Simulation summary

Crystal; Space group; Case; Theory; Remark; Result; observed
ordered BiIn₀.₅Ga₀.₅O₃; P6̄m2; -; PBEsol; -; "volumetric mass density 8.085 g cm⁻³; mean NN distance 2.091 Å; cell length a 3.674 Å; cell length c 12.27 Å; average distance from the Bi site to its 6 nearest neighbors 2.381 Å"; -
NbV3O8; Immm; -; PW91; -; "density of electronic states g(E) within roughly 0.4 eV on either side of the Fermi level 0.447 states/eV per atom; DOS spin polarization near EF 88.69 %; highest spin moment of any atom 1.316 μ_B"; -
SnO2; C2/c; -; PBE0@PBE; -; theoretical direct gap Eg,dir 3.481 eV; SnO2 (P42/mnm): band gap 3.6 eV (n-type)
SnZnSSe; P6̄m2; pressure: 4 GPa; LDA; -; average volume per atom 23.2 A^3/atom; -
SnWSe₄; -; 2D slab; WC; -; electron work function 5.23 eV; -
Si2GeSn; R3m; -0.5% uniaxial strain along [11-20]; LDA; -; density of electronic states g(E) within roughly 0.2 eV on either side of the Fermi level 0.075 states/eV per atom; -
TaSbO5; I4mm; -; LDA; doubtful; hole effective mass mh* harmonically averaged over directions 1.464 m₀; -
Cs₂PbSnCl₆; P4/m; -; PBEsol; -; electron band mass 0.23 m₀; -
SrTiO₃ (strontium titanate); R3m; -; PBEsol+U; doubtful; theoretical electronic band gap 2.21 eV; SrTiO3 (Pm-3m): band gap 3.2 eV (298 K)
MnFeCoNi₅; Pmm2; +1% biaxial (001) strain at constant perpendicular cell length; PBEsol; -; "mean NN distance 2.461 Å; shortest bond length from Mn to its first coordination sphere 2.494 Å; distance from Mn to its farthest first-shell neighbor 2.513 Å"; -
ordered Hf₀.₅Ti₀.₅Se₂; Pc; -; PBEsol; -; average distance from the Ti site to its 6 nearest neighbors 2.548 Å; -
K3MoI6; Fm-3m; -; PBEsol; -; "hole effective mass mh* harmonically averaged over directions 1.987 m₀; highest spin moment of any atom 2.955 μ_B"; -
LaTe₂ (lanthanum ditelluride); Pa3̄; -; SevenNet-0 (machine-learned potential); doubtful: it includes the strain energy of another functional's geometry; enthalpy of formation -1.24 eV/atom; -
IrCoAl₂; I4/mmm; -; MS2; -; average volume per atom 12.4 A^3/atom; -
ordered In₀.₅Al₀.₅Sb; R3m; shear strain of +6.75% between the [112̄0] and [0001] directions; PBE+D3; -; softest optical mode frequency at q = 0 (negative if unstable) 38.23 cm-1; -
ZrWHf₂N₄; P3̄m1; -; PET-OMat-S (machine-learned potential); -; B0 254 GPa; -
Y₂PCl₃; P4/mmm; -; MACE-MPA-0 (machine-learned potential); without LO-TO splitting; highest Γ-point phonon frequency 244 cm-1; -
cubic perovskite AlBiO₃; -; pressure: 10 GPa; HSE06+D3(BJ); -; theoretical electronic band gap 2.92 eV; -
HfSSe; P3m1; -; PBE+D3(BJ); -; "cell length a 3.656 Å; cell length c 5.925 Å; volumetric mass density 7.010 g cm⁻³; mean NN distance 2.579 Å; shortest bond length from Se to its first coordination sphere 2.668 Å; distance from Se to its farthest first-shell neighbor 2.668 Å"; -
Cr₂FeCoO₆; R3; +1% biaxial (112̄0) strain at constant perpendicular cell length; PBEsol; -; "highest spin moment of any atom 3.452 μ_B; E(ε) − E(0) 2.469 meV/atom; mean in-plane stress σ∥ (positive = tensile) 4.220 GPa"; -
SrMg₂Tl; P4/mmm; -; PBEsol; without LO-TO splitting; highest Γ-point phonon frequency 204 cm-1; -
β′-NbRu; -; -; PBEsol; -; "cell length a 3.029 Å; cell length c 3.367 Å; volumetric mass density 10.43 g cm⁻³; mean NN distance 2.724 Å; shortest bond length from Ru to its first coordination sphere 2.724 Å; distance from Ru to its farthest first-shell neighbor 3.367 Å"; a = 3, c = 3.38 Å (diffraction)
Cs₃Ag₃Bi₂; P6̄m2; -; LAK; doubtful: it includes the strain energy of another functional's geometry; enthalpy of formation 0.06 eV/atom; -
Cu₂NI; P4̄m2; -; PBE; -; "volumetric mass density 5.537 g cm⁻³; mean NN distance 2.151 Å; cell length a 3.681 Å; cell length c 5.932 Å; average distance from the I site to its 4 nearest neighbors 3.070 Å"; -
HfP₂S₆; Fdd2; -; revPBE; -; electron band mass 1.65 m₀; -
BiSbSe₃; -; 2D slab, uniaxial Δa/a0 = +2%, with a the shortest lattice vector; PBEsol; -; IP 5.64 eV; -
TaCrRu₂N₄; P3m1; -; AM05; doubtful: differences from other cells or methods may come from unequal k-meshes, smearings or other settings; "density of electronic states g(E) within roughly 0.2 eV on either side of the Fermi level 0.793 states/eV per atom; DOS spin polarization near EF 24.96 %; highest spin moment of any atom 1.268 μ_B"; -
Cd₂Bi₂O₇; Fd3̄m; -; MACE-MPA-0 (machine-learned potential); -; average volume per atom 14.5 A^3/atom; -
HfWN₂; P6̄; -; r²SCAN; -; "volumetric mass density 14.08 g cm⁻³; mean NN distance 2.091 Å; cell length a 5.231 Å; cell length c 5.827 Å; d_avg (Hf site to first-shell neighbours) 2.185 Å"; -
PbZn₅S₃Se₃; P3m1; -; PBE; -; theoretical direct gap Eg,dir 1.293 eV; -
cinnabar (mercury sulfide); P3₂21; -1.5% isotropic strain within the (101̄0) plane; PBE+D3(BJ); -; electron band mass 0.69 m₀; unstrained HgS (β, F-43m): electron mass 0.028 m_e
ordered Hf₀.₂₅Zr₀.₂₅Ti₀.₅Se₂; C222; -2.25% biaxial (010) strain at constant perpendicular cell length; r²SCAN; -; "mean NN distance 2.544 Å; shortest bond length from Ti to its first coordination sphere 2.535 Å; distance from Ti to its farthest first-shell neighbor 2.551 Å"; -